Computed values

r2SCAN gives orthorhombic Cd4OS3 (#31) ([100] axis strained uniaxially by -3%) a calculated Eg^dir of 1.021 eV.
evGW0@r2SCAN gives monoclinic ferrocene (C10H10Fe) (at 1 gigapascals) a calculated Eg^dir of 5.188 eV.
LDA predicts that cubic BaGeBr6 (#225) has a calculated Eg^dir of 0.353 eV.
PBEsol predicts that scheelite scandium vanadate (-2.4% [110] uniaxial strain, lateral dimensions fixed) has a calculated Eg^dir of 2.256 eV. In the lab, unstrained ScVO4 (I41/amd) shows an optical gap of 3.49 eV (77 K, lowest band of the luminescence excitation spectrum).
B3PW91 gives triclinic ScBiS3 (#2) a calculated Eg^dir of 2.835 eV.
HSE06@PBE predicts that cubic perovskite lithium barium hydride has a calculated Eg^dir of 3.614 eV.
HSE06 gives rock-salt CdS (Fm-3m) (at 2.5 GPa) a calculated Eg^dir of 2.960 eV. As measured, CdS (P63mc) at ambient pressure has a band gap of 2.42 eV (bulk).
HSE06 gives trigonal RbLiSiF6 (#149) a calculated Eg^dir of 9.352 eV.